First-principles data

We ran r2SCAN meta-GGA on Ag3Fe3Ga2Se8 (P-4) and found that its heat of formation is -0.4 eV atom⁻¹. We ran r2SCAN meta-GGA on Cs8GeHf2O35TeTi11Zr2 (#1) and found that its heat of formation is -3.0 eV atom⁻¹. We ran r2SCAN meta-GGA on Tl2Zr6N5 (R-3m) and found that its heat of formation is -1.4 eV atom⁻¹. We ran r2SCAN meta-GGA on GaAl7N8 (Cm) and found that its heat of formation is -1.5 eV atom⁻¹. When lithium actinium antimonide (Li6AcSb3) (#166) is calculated with r²SCAN+rVV10, the heat of formation is -0.9 eV atom⁻¹. When cobalt nickel silicide (Co10Ni3Si30) (#166) is calculated with r2SCAN meta-GGA, the heat of formation is -0.3 eV atom⁻¹. When GeNb3S6 (R-3c) is calculated with r²SCAN+rVV10, the heat of formation is -1.1 eV atom⁻¹. We ran r²SCAN+rVV10 on Ag2GeHgSe4 (#82) and found that its heat of formation is -0.2 eV atom⁻¹. We ran r²SCAN+U on Magnéli phase O5V3 (#13) and found that its heat of formation is -2.5 eV atom⁻¹. When it is measured, the formation enthalpy is -1933 kJ/mol (298 K). When potassium scandium telluride (K3Sc4Te8) (#12) is calculated with r²SCAN+rVV10, the heat of formation is -1.4 eV atom⁻¹. When C4Cl7Nb8 (#156) is calculated with r²SCAN+rVV10, the heat of formation is -1.1 eV atom⁻¹. When ThRh3 intermetallic (#221) is calculated with r2SCAN meta-GGA, the heat of formation is -0.7 eV atom⁻¹. Experimentally, it has a formation enthalpy of -241 kJ/mol (high-temperature direct synthesis calorimetry).